With HSE06, we obtain for Pb4Zr3TiO12 in I4mm a calculated E_gap of 3.28 eV.

With r²SCAN, we obtain for MgCu4P2 in R-3m, no. 166 a calculated E_gap of 0.00 eV.

Calculations on ordered FeSe1.5S0.5 in P21, no. 4 with r2SCAN+rVV10 yield a calculated E_gap of 0.87 eV.

Calculations on Rb2KCd7TlIn3Sb13 in Cm, no. 8 with HSE06 yield a calculated E_gap of 0.86 eV.

With HSE06, we obtain for AuGaTe2 in I-42d, no. 122 (remark: without spin-orbit coupling) a calculated E_gap of 0.23 eV.

With HSE06, we obtain for Sc2HfO5 in C2/c, no. 15 a calculated E_gap of 5.84 eV.

Calculations on Cu2GaAlO4 in R-3m, no. 166 with HSE06 yield a calculated E_gap of 2.88 eV. In experiments on CuAl0.5Ga0.5O2 (alloy, R-3m), the band gap is 2.84 eV (optical absorption).

Calculations on Be2SnSiP4 in I-4 with G0W0 with spin-orbit coupling yield a calculated E_gap of 1.86 eV.

With HSE06, we obtain for Zn2AuInTe4 in I-42m a calculated E_gap of 1.07 eV.

With r²SCAN, we obtain for Ca2CuZn2AsP2 in P63mc a calculated E_gap of 0.49 eV.

Calculations on CuAuAl2Te4 in I-42m with HSE06 yield a calculated E_gap of 1.25 eV.

With r²SCAN, we obtain for Y5Zn2Bi in I4/mcm a calculated E_gap of 0.00 eV.

Calculations on TaBP2O9 in P2/c, no. 13 with HSE06 yield a calculated E_gap of 5.52 eV.

Calculations on N-phase sodium metaniobate with r²SCAN yield a calculated E_gap of 3.33 eV. Experiment gives NaNbO3 (Pbcm) a band gap of 3.28 eV (approximate).

With r2SCANh, we obtain for ordered Sc0.125Ga0.875N in Cm, no. 8 a calculated E_gap of 3.32 eV.

Calculations on Bi2SnS4 in R-3m, no. 166 with HSE06 yield a calculated E_gap of 1.03 eV. Measurements on Bi2SnS4 (hexagonal) find a band gap of 0.54 eV.

With HSE06, we obtain for stibioclaudetite (SbAsO3) a calculated E_gap of 4.50 eV.

Calculations on Rb5Li8Mg6H8F17 in Amm2, no. 38 with r2SCAN+rVV10 yield a calculated E_gap of 6.09 eV.

With r2SCAN+rVV10, we obtain for LuCo4Sn3Sb9 in R3, no. 146 a calculated E_gap of 0.23 eV.

Calculations on Cs2Ge2Te5 in P213, no. 198 with HSE06 yield a calculated E_gap of 1.48 eV.

With HSE06, we obtain for ThZr6Ni7In3PbBi3 in R3 a calculated E_gap of 0.48 eV.

Calculations on AlTi2AsO8 in I-42d with HSE06 yield a calculated E_gap of 4.03 eV.

Calculations on Mg2ZnSb2 in P3m1, no. 156 with r²SCAN (remark: without spin-orbit coupling) yield a calculated E_gap of 0.15 eV.

Calculations on Na2PdH6 in Fm-3m, no. 225 with HSE06 yield a calculated E_gap of 3.78 eV.